Computed values

We ran HSE06 on Ba$_{2}$MnB$_{2}$O$_{6}$ (C2/m, monoclinic) (antiferromagnetic order between adjacent (001) planes) and found that its largest single-site spin moment (m$_{max}$) is 4.599 μ_B. We ran PBEsol on Rb$_{4}$RuO$_{4}$ (C2/m, monoclinic) and found that its largest single-site spin moment (m$_{max}$) is 1.242 μ_B. We ran PBEsol+SOC on SrMnSb$_{2}$ (P4/nmm, tetragonal) and found that its largest single-site spin moment (m$_{max}$) is 3.752 μ_B and its max. abs. orbital moment on a single atom is 0.043 μ_B. When SrMnSb2 (orthorhombic Pnma) is measured, the ordered moment is 3.8 μB (for Mn, neutron diffraction). We ran optB88-vdW on PbVO$_{3}$ (P2$_{1}$/m, monoclinic) (ferromagnetic) and found that its largest single-site spin moment (m$_{max}$) is 0.967 μ_B. When CaTiF$_{5}$ (Immm, orthorhombic) is calculated with r2SCAN (remark: not the ground state), the largest single-site spin moment (m$_{max}$) is 0.892 μ_B. When VPSe (Immm, orthorhombic) is calculated with HSE06, the largest single-site spin moment (m$_{max}$) is 1.091 μ_B. When Cs$_{2}$RbFeF$_{6}$ (I4/m, tetragonal) (ferromagnetic) is calculated with PBEsol, the largest single-site spin moment (m$_{max}$) is 3.910 μ_B. When GdSF (P4/nmm) is calculated with HSE06+SOC, the largest single-site spin moment (m$_{max}$) is 6.816 μ_B and the max. abs. orbital moment on a single atom is 0.010 μ_B. When alpha-MnSO$_{4}$ ((001) in-plane biaxial strain of -2.4%) is calculated with SCAN, the largest single-site spin moment (m$_{max}$) is 4.598 μ_B. In experiments on unstrained MnSO4 (Cmcm), the ordered moment is 4.8 μB (for Mn, 4.2 K, neutron powder diffraction). When V3Se2Te4 (P-6m2) is calculated with HSE06, the largest single-site spin moment (m$_{max}$) is 1.472 μ_B. We ran r2SCAN on Rh$_{5}$Co (P2/m, monoclinic) (parallel (FM) spin order) and found that its largest single-site spin moment (m$_{max}$) is 2.301 μ_B. When Cr4AgZnO8 (F-43m) is calculated with r2SCAN (remark: doubtful: two programs disagree under PBEsol), the largest single-site spin moment (m$_{max}$) is 2.465 μ_B. We ran PBEsol+SOC on Gd$_{2}$Si$_{2}$O$_{7}$ (C2/m, monoclinic) and found that its largest single-site spin moment (m$_{max}$) is 6.742 μ_B and its max. abs. orbital moment on a single atom is 0.015 μ_B. We ran PBE on Rb5FeP2 (P63/mmc) and found that its largest single-site spin moment (m$_{max}$) is 2.810 μ_B. We ran PBE+U on V$_{4}$Zn$_{2}$O$_{9}$ (P1, triclinic) and found that its largest single-site spin moment (m$_{max}$) is 1.880 μ_B. When GdAsO$_{4}$ (I4$_{1}$/a, tetragonal) is calculated with r2SCAN, the largest single-site spin moment (m$_{max}$) is 6.893 μ_B. When La$_{2}$MnZnAs$_{2}$S$_{2}$ (P$\bar{4}$m2, tetragonal) ((100) in-plane biaxial strain of +0.5%) is calculated with MVS, the largest single-site spin moment (m$_{max}$) is 4.137 μ_B. When Fe$_{2}$As$_{2}$N$_{3}$Br$_{3}$ (P1, triclinic) is calculated with r2SCAN, the largest single-site spin moment (m$_{max}$) is 3.483 μ_B. We ran GAM on C10H12Cl2CuN4O2 (P-1) and found that its largest single-site spin moment (m$_{max}$) is 0.478 μ_B. We ran LDA on CrF$_{5}$ (C2/m, monoclinic) and found that its largest single-site spin moment (m$_{max}$) is 0.919 μ_B. When BaMnCO$_{3}$F$_{2}$ (P6$_{3}$/m, hexagonal) (ferromagnetic) is calculated with PBEsol, the largest single-site spin moment (m$_{max}$) is 4.197 μ_B. When MnSe (P-3m1) is calculated with LDA+U, the largest single-site spin moment (m$_{max}$) is 4.319 μ_B. When the uranium iron germanide UFe6Ge6 (P6/mmm) is calculated with HSE12, the largest single-site spin moment (m$_{max}$) is 2.856 μ_B. We ran HSE06 on Sr2IrO4 (P4/mmm) (-3% biaxial strain in the (100) plane) and found that its largest single-site spin moment (m$_{max}$) is 1.742 μ_B. Measurements on unstrained Sr2IrO4 (I41/acd) find an ordered moment of 0.3 μB (for Ir). When Tl$_{2}$FeSe$_{2}$ (Ibam, orthorhombic) is calculated with LDA (remark: not the ground state), the largest single-site spin moment (m$_{max}$) is 2.927 μ_B. When RbZnCrF$_{6}$ (P312, trigonal) is calculated with PBEsol+SOC, the largest single-site spin moment (m$_{max}$) is 2.800 μ_B and the max. abs. orbital moment on a single atom is 0.037 μ_B. When MnO4 (P2/m) (spins ferromagnetic) is calculated with HSE06+D3(BJ), the largest single-site spin moment (m$_{max}$) is 2.955 μ_B. When Ba$_{2}$Fe$_{13}$O$_{22}$ (Cmce, orthorhombic) is calculated with HSE06, the largest single-site spin moment (m$_{max}$) is 4.174 μ_B. When CsMnBr3 (P63/mmc) (+2% biaxial strain in the (0001) plane) is calculated with r2SCAN (remark: not the ground state), the largest single-site spin moment (m$_{max}$) is 4.602 μ_B, the orbital magnetic moment of the most magnetic element is 0.013 μ_B, the energy relative to the unstrained structure is 2.634 meV per atom and the direction-averaged in-plane stress σ$_{ip}$ (positive for tension) is 0.595 GPa. Measurements on unstrained CsMnBr3 (P63/mmc) find an ordered moment of 3.3 μB (for Mn, extrapolated to 0 K, by neutron scattering). We ran HSE03 on CoCuO$_{4}$ (I4$_{1}$md, tetragonal) (P = 8 GPa) and found that its largest single-site spin moment (m$_{max}$) is 0.811 μ_B. We ran MVS on TiCoNiAl (F$\bar{4}$3m, cubic) (remark: doubtful) and found that its largest single-site spin moment (m$_{max}$) is 1.286 μ_B. We ran PBEsol on AgFeO$_{2}$ (P6$_{3}$/mmc, hexagonal) (parallel (FM) spin order) and found that its largest single-site spin moment (m$_{max}$) is 1.041 μ_B, its electronic DOS in a window of about ±0.4 eV centered on the Fermi energy is 0.671 states/eV per atom and its near-E$_{F}$ spin polarization is -82.59 %.